First-principles data

At the hybrid DFT (HSE06) level, trigonal SnSi3 (P3m1) shows a computed band gap of 0.7 eV. According to DFT (PBE), rock salt scandium arsenide (Fm-3m) ((001) plane strained biaxially by -1.2%) has a computed band gap of 0.0 eV. When unstrained ScAs (Fm-3m) is measured, the band gap is 0 eV (metallic, no gap). At the B3LYP level, wurtzite boron phosphide shows a computed band gap of 2.5 eV. In the lab, BP (adamantine, F-43m) shows a band gap of 2.0 eV (300 K). At the DFT (PBE) level, cubic diamond (carbon) (-0.8% uniaxial deformation along [001]) shows a computed band gap of 4.0 eV. Experiment gives unstrained C (diamond, Fd-3m) a band gap of 5.5 eV (298 K).